First-principles data

compound  symmetry  case  experiment  functional  remark  result
beta-molybdenum digermanide  I4/mmm  vanadium atom occupying a Mo lattice site, 1 out of 9  -  HSE06  -  substitution energy 0.15 eV
palladium selenite  -  P(O) center (3-fold site) in a sheet, 1 out of 18  -  r²SCAN  doubtful  electron affinity 4.33 eV
Ag6ZnGa5  C2/m  (010) surface, 4.4 Å film  -  HSE06  doubtful  density of states within about 0.2 eV of the Fermi level 0.499 states/eV per atom
IrCo₅Ni₄  P3m1  Pd(Ni) center (site 2 of 4), 8.33% Pd doping  -  PBEsol  doubtful  density of states within about 0.4 eV of the Fermi level 1.188 states/eV per atom; spin polarisation near the Fermi level -47.48 %; net spin moment of the cell 32.62 μB
Nb4Cr4CN3  Amm2  S substituting for N (site 2 of 2), 1 in 6  -  r²SCAN  -  substitution energy 3.09 eV
Co2PdNi3  C2/m  (100) surface, 8.2 Å film  -  HSE06  doubtful: it includes the strain energy of another functional's geometry  surface energy 1.36 J/m²
(001) Ag₃Sn₄ surface  C2/m  t_film = 16.6 Å  -  HSE06  -  computed band gap 0.00 eV
Ta₁₃Cr₃  Amm2  Va(Ta)⁰ center (site 3 of 7), simulation box of 32 atoms  -  r2SCAN+SOC  -  density of states within about 0.4 eV of the Fermi level 1.118 states/eV per atom
ZrTi₂SnSe₈  C2/m  freestanding sheet, thickness of 2 layers  -  r²SCAN  -  work function 5.86 eV
Fe2Co  P-6m2  (11-20) surface, 4.9 Å film  -  HSEsol  -  computed band gap 0.00 eV
Si₅C₃  P3m1  -  -  LDA  -  density of states within about 0.2 eV of the Fermi level 0.185 states/eV per atom
Sr₄CaB₃PN₅  Pm  pair in the middle configuration  -  LDA  doubtful: it includes the strain energy of another functional's geometry  interaction energy of the pair (negative for attraction) -1.405 eV
ScRhZn4  F-43m  neutral Rh-on-Zn antisite, 24-atom cell, from the pure elements  -  PET-MAD-S 1.6 (machine-learned potential)  -  formation energy -0.37 eV
In₈GaSn₆  R3̄  -  -  HSEsol  -  density of states within about 0.4 eV of the Fermi level 0.395 states/eV per atom
(100) La₂AgCu surface  Pmn2₁  t_film = 4.7 Å  -  HISS+SOC  -  work function 2.91 eV
(001) CoNi₂ surface  I4₁/amd  t_film = 10.3 Å  -  r²SCAN  -  magnetic moment 1.15 μB per atom
VNi2Al  Fm-3m  Zn substituting for Al, 1 in 8  -  GAM  -  density of states within about 0.4 eV of the Fermi level 1.150 states/eV per atom
Na4NpO5  I4/m  N substituting for O (6-fold site), 1 in 15  -  PBEsol+U+SOC  doubtful: the moment doesn't fit the electron count, so bands are partly filled on this k-mesh  net spin moment of the cell 3.066 μB; largest spin moment on one atom 0.934 μB; largest orbital moment on one atom, in size 0.833 μB
ScCo2BSi  I4mm  (100) surface, 7.2 Å film  -  PET-OMat-S (machine-learned potential)  -  surface energy 2.40 J/m²
(100) PdNi₄ surface  C2/m  t_film = 7.2 Å  -  MEAM (force field)  -  surface energy 1.79 J/m²
bismuth(III) sulfide  P1̄  Va(S)⁰ center (5-fold site), 30-atom simulation cell, S-rich chemical potentials  -  PET-OMat-S (machine-learned potential)  -  formation energy 1.82 eV
Ta₂NbMoTe₈  Imm2  P(Te) center (site 4 of 4), 3.12% P doping  -  r2SCAN+rVV10  doubtful: the cells may differ in a second way, such as a distortion that only some of them made, so their differences needn't come from the stated change  density of states within about 0.4 eV of the Fermi level 0.558 states/eV per atom
magnesium selenate  Pnma  Zn(Mg) center, 1 out of 8  -  r²SCAN  -  computed widest gap near the Fermi level 4.099 eV; computed gap between filled and empty levels 4.099 eV
Zr₃Ti₄NiSi₈  Pm  -  -  r²SCAN  doubtful: the average over energy may be far from the value at the Fermi level itself, and can even change the other way  density of states within about 0.4 eV of the Fermi level 0.446 states/eV per atom
lanthanum fluorosulfide  P6̄m2  Cl(F) center, 1 out of 18  undoped LaSF (P4/nmm): band gap 2.71 eV (powder, diffuse reflectance)  HSE06  -  computed widest gap near the Fermi level 2.478 eV; computed gap between filled and empty levels 2.478 eV
Ga3Al3AsSb5  Pm  In substituting for Ga (site 1 of 3), 1 in 6  -  HSE06  doubtful: it includes the strain energy of another functional's geometry  substitution energy 0.11 eV
Ta5Mo4Pt  P4/mmm  (110) surface, 4.6 Å film  -  r²SCAN  -  surface energy 2.69 J/m²
Sr4Cu4Sc3AlN4  I4mm  -  -  PBEsol  -  longitudinal speed of sound in a polycrystal 4.483 km/s; transverse speed of sound in a polycrystal 1.947 km/s; elastic Debye temperature 247.1 K
(010) SbGaS₂Te surface  Cc  t_film = 18.6 Å  -  r²SCAN  -  electron affinity 4.30 eV
chalcopyrite ZnSnN2  I-42d  (110) surface, 10.0 Å film  -  AM05  -  ionization energy 5.18 eV
Na2Mn3Cl8  R-3m  F substituting for Cl (3-fold site), 1 in 16  -  r²SCAN  -  net spin moment of the cell 30 μB; largest spin moment on one atom 4.558 μB
(110) Rb₂CaBr₄ surface  C2/m  t_film = 8.2 Å  -  PBEsol  -  surface energy 0.18 J/m²